DFT results

SrNi3O6 (space group C2/m) by r²SCAN → largest local moment 1.60 Bohr magnetons, magnetization 0.00 T, energetic preference for ferromagnetism over the lowest-lying alternative ordering -8 meV per magnetic atom
LaAcS3 (space group Pnma) by r²SCAN+rVV10 → ΔEf -2.55 eV/atom
Be7SiB2C2 (space group P-4m2) by r²SCAN+rVV10 → volume per atom 7.6 Å³ per atom
KAg2BaTe4 (space group I4mm) by r²SCAN+rVV10 → B0 33 GPa
cubic trisodium antimonide by AFQMC on the volume (with the RPA's size correction and r²SCAN+rVV10's curve) → bulk modulus K calculated with AFQMC 26 GPa, V0 (AFQMC) 25.74 Å³ per atom; vs expt.: Na3Sb (P63/mmc): volume = 29.48 Å³/atom (diffraction)
RbMnF5 (space group C2/c) by r²SCAN+U → largest local moment 2.44 Bohr magnetons, magnetization 0.00 T, energetic preference for ferromagnetism over the lowest-lying alternative ordering -1 meV per magnetic atom
wurtzite-derived beryllium silicon nitride by HSE → calculated lowest direct bandgap 6.67 eV
Ta2V3Al (space group P6_3/mmc) by r²SCAN → mass density 9.98 g/cm³, cohesive energy (E_coh) 5.77 eV/atom, N(EF) 1.06 per eV per atom